crystal, symmetry, system, theory, remark, result, measured
anatase-type TiO2 containing 1 oxygen vacancy and 2 Ti-site B for every 12 formula units, -, "most favorable arrangement found, P1 symmetry, no external stress, a ≤ b in the ideal anatase frame", r2SCAN+rVV10, not checked against measurements, lattice constant a 3.779 angstrom; lattice parameter b 3.795 angstrom; c lattice parameter 9.544 angstrom; cell volume per formula unit 34.20 Å^3; largest cell-angle deviation Δθ_max from 90° 1.5 °, -
layered hexagonal (held flat) Al0.83Sc0.17N with Ga on 8.33% of the cation sites, -, "stress-free, one quasi-random Al36Sc8Ga4N48 cell", r2SCAN+rVV10, -, a 3.362 angstrom; c-axis lattice constant 4.246 angstrom, -
vanadium aluminum carbide MAX phase, -, -, RPBE, -, lattice constant a 2.9233 angstrom; c lattice constant 13.2296 angstrom, "a = 2.91, c = 13.1 Å (MAX phase, single crystal)"
CrB-type HfAl, -, lattice constants a < c < b, DFT (PBEsol), -, lattice constant a 3.216 angstrom; lattice parameter b 10.794 angstrom; c lattice constant 4.262 angstrom, "a = 3.253, b = 10.831, c = 4.282 Å (quoted from Edshammar, on the paper's own axes)"
zinc blende GaN with Er on 41.7% of the cation sites, -, "stress-free, one quasi-random Ga28Er20N48 cell", DFT-LDA, not checked against measurements, a 4.733 angstrom, -
layered hexagonal (held flat) Ga0.75Sc0.25N with compensating vacancies on 2.08% of the cation sites and compensating vacancies on 2.08% of the N sites, -, "stress-free, one quasi-random Ga35Sc12N47 cell", DFT (PBEsol), -, a 3.419 angstrom; c-axis lattice constant 4.577 angstrom, -
wurtzite-type Al0.67Sc0.33N with charge-balanced vacancy concentrations of 2.08% on the cation sublattice and 2.08% on the N sublattice, -, "unstressed, disorder represented by a single Al31Sc16N47 quasirandom cell", r2SCAN meta-GGA, -, a 3.280 angstrom; c-axis lattice constant 4.981 angstrom, -
CaCu2Ge2, #139, -, r2SCAN meta-GGA, -, lattice constant a 4.1166 angstrom; c lattice constant 10.1636 angstrom, "a = 4.139, c = 10.232 Å (ThCr2Si2 type)"
Pca2₁ ZrO2 with Y on 12.5% and Mo on 6.25% of the cation sites, -, "unstressed, disorder represented by a single Zr26Y4Mo2O64 quasirandom cell", HSE06 hybrid DFT, not checked against measurements, a 5.335 angstrom; lattice constant b 5.096 angstrom; c-axis lattice constant 5.116 angstrom, -
8-formula-unit SrHfO3 perovskite supercell with 4 Ca substituted for Sr, -, "single quasirandom supercell, fully relaxed at zero pressure, Pm phase, pseudocubic lattice parameters a ≤ b ≤ c", DFT (PBEsol), not checked against measurements, lattice constant a 4.020 angstrom; lattice parameter b 4.024 angstrom; c lattice parameter 4.033 angstrom; cell volume per formula unit 65.23 Å^3, -
w-AlN with 18.8% Ge and 6.25% compensating vacancies on the cation sublattice, -, "unstressed, disorder represented by a single Al36Ge9N48 quasirandom cell", r2SCAN meta-GGA, not checked against measurements, a 3.118 angstrom; c-axis lattice constant 5.010 angstrom, -
wurtzite GaN with P on 4.17% of the anion sites, -, "stress-free, Ga48P2N46 cell", r2SCAN meta-GGA, not checked against measurements, a 3.211 angstrom; c-axis lattice constant 5.231 angstrom, -